DFT results

* Nb3AlB8 (No. 191): DFT-r2SCAN volume 9.1 Å³/atom
* SrCaSnN (No. 63): DFT-r2SCAN volume 23.8 Å³/atom
* Cs2BeTe2 (Ibam): r²SCAN+rVV10 volume 39.1 Å³/atom
* C6H10Br2N2 (No. 14): r²SCAN+rVV10 volume 11.3 Å³/atom; vs measured: volume = 11.11 Å³/atom (100 K, diffraction)
* SrAg10Ga2 (No. 69): DFT-r2SCAN volume 18.8 Å³/atom
* BaLaGaSe4 (No. 11): r²SCAN+rVV10 volume 28.7 Å³/atom
* Ba6(Te2O6)(TeO3)2Cl4 (No. 12): DFT-r2SCAN volume 21.5 Å³/atom
* Cs3RbAg2As2 (No. 6): r²SCAN+rVV10 volume 34.8 Å³/atom